In the lab, TlInTe2 (I4/mcm) at ambient pressure shows a volume of 32.38 Å³/atom (diffraction). At the r²SCAN level, tetragonal TlInTe2 in I4/mcm (at 1.5 GPa) shows a volume of 32 Å³/atom.
At the HISS+SOC level, AlGa3O4F4 in P-6m2 shows an electron band mass of 0.39 m_0.
According to r²SCAN, Ca2CuNi2 in Immm has a volume of 18 Å³/atom.
At the r²SCAN level, CaAg intermetallic in Cmcm (on the lattice of YAg) shows a DOS near E_F (about ±0.2 eV) of 0.549 states/eV per atom, a ⟨v_F⟩ of 5.587 10⁵ m/s, a direction-averaged ω_p of 5.128 eV and a directionally averaged resistivity–mean free path product of 12.62 10⁻¹⁶ Ω m².
At the r²SCAN level, RuS2 in P42/mnm (remark: without LO-TO splitting) shows an ω_max(Γ) of 475 cm⁻¹.
According to rVV10, ordered W0.25Mo0.75Se2 in P-6m2 (-0.75% uniaxial strain along [11-20]) has a volume of 21 Å³/atom.
According to HSE, strontium tungsten oxide (Sr3W2O9) in R-3m has a volume of 13 Å³/atom.
At the HSE level, TiTaW2 in Pmmm shows a lowest zone-center optical phonon frequency (negative if imaginary) of 129.4 cm⁻¹.
At the PET-OMAD-S (machine-learned potential) level, Ag3AsSe4 in P-43m shows a G_Hill of 10.67 GPa, a VRH-averaged elastic modulus E of 30.04 GPa, a C11 of 62.13 GPa, a C12 of 50.70 GPa, a C44 of 16.18 GPa and a Poisson's ratio from the Hill-averaged bulk and shear moduli of 0.408.
According to HSE, barium tin telluride (BaSn2Te3) in P-3m1 has a calculated direct gap E_g,dir of 1.162 eV.
At the HSE level, Ba4MgIn in P4/mmm shows a formation energy from the elements of -0.2 eV per atom.
At the rVV10 level, ordered HgTe0.75Se0.25 in Pm shows a compression modulus of 23 GPa.
According to PET-MAD-S 1.6 (machine-learned potential), chalcopyrite BeGeN2 (remark: without LO-TO splitting) has an ω_max(Γ) of 790 cm⁻¹.
According to GGA-PBEsol, cesium graphite (CsC8) in P6/mmm has a volume of 14 Å³/atom.
At the DFT-LDA level, Y2CuAl intermetallic in Fm-3m shows a formation energy from the elements of -0.3 eV per atom.
At the PET-MAD-S 1.6 (machine-learned potential) level, gallium niobate (GaNbO4) in Cmcm shows a G_Hill of 46.66 GPa, a VRH-averaged elastic modulus E of 120.2 GPa, a Poisson's ratio from the Hill-averaged bulk and shear moduli of 0.288, a longitudinal wave velocity of the polycrystalline aggregate of 5.598 km/s, a speed of sound (shear waves, polycrystal) of 3.052 km/s and a Debye temperature from elastic constants of 436.4 K.
According to r²SCAN, TaNi6Sn in P4/mmm (-1% biaxial strain in the (110) plane) has a DOS near E_F (about ±0.2 eV) of 0.538 states/eV per atom, a total energy per atom referenced to zero strain of 2.981 meV per atom and an average in-plane normal stress (+ tensile, − compressive) of -3.969 GPa.
According to mBEEF, rhombohedral germanium telluride (+1% biaxial strain in the (0001) plane) (remark: doubtful: the cell may not be fully relaxed) has a total energy per atom referenced to zero strain of 7.236 meV per atom and an average in-plane normal stress (+ tensile, − compressive) of 0.460 GPa.
At the GGA-PBEsol level, RbReCl6 in R-3 (-0.5% biaxial strain in the (10-10) plane) shows a total magnetic moment per atom of 0.2 μ_B/atom.
According to GFN1-xTB (tight binding), calcium gallate (CaGa2O4) in Fd-3m has a compression modulus of 113 GPa.
According to GGA-PBEsol, Ge3Si in P-4m2 (at 2 GPa) (remark: doubtful) has an isotropic average of the lattice thermal conductivity tensor at 300 K of 42.82 W/m·K, a κ_lat ⊥ c at 300 K of 45.71 W/m·K, a κ_ph ∥ c at 300 K of 37.03 W/m·K and a κ_l,avg (300 K, no isotope scattering) of 48.30 W/m·K.
At the HSE level, rubidium barium thallium iodide (RbBa2TlI6) in R3 shows a volume of 55 Å³/atom.
At the MACE-MPA-0 (machine-learned potential) level, YPdZn2Al intermetallic in Imm2 (remark: without LO-TO splitting) shows an ω_max(Γ) of 229 cm⁻¹.
At the HSE level, ZrTaC2 in R-3m shows a volume of 12 Å³/atom.